Al2NP (P3m1) by r2SCAN meta-GGA (remark: without LO-TO splitting) => highest zone-center phonon frequency 665 cm⁻¹
SrBa2Zn2Ga2 (R-3m, No. 166) by DFT (PBEsol) => formation energy -0.31 eV per atom
MgLa2Y (P4mm, No. 99) by HSE06 hybrid DFT => calculated band gap 0.00 eV
NaLi2BiCl6 (R3, No. 146) by DFT (PBEsol) => calculated band gap 3.69 eV
RbCd4P2As (R-3m), +0.5% biaxial strain in the (0001) plane by BEEF-vdW => lowest optical phonon at the zone centre (negative if imaginary) 33.64 cm⁻¹
InCdGaF6 (P312), +3.6% biaxial strain in the (0001) plane by HSE06 hybrid DFT => calculated band gap 3.48 eV
Ba3NbSn2O9 (P-3m1, No. 164) by HSE06 hybrid DFT => calculated band gap 0.00 eV
Ba2ScRuO6 (Fm-3m, No. 225) by HSE06 hybrid DFT (remark: not the ground state) => lattice constant a 8.111 Å, density 6.431 g/cm³, mean distance to the nearest neighbour 2.149 Å [experiment: a = 8.121 Å (powder, combined neutron and synchrotron X-ray Rietveld refinement)]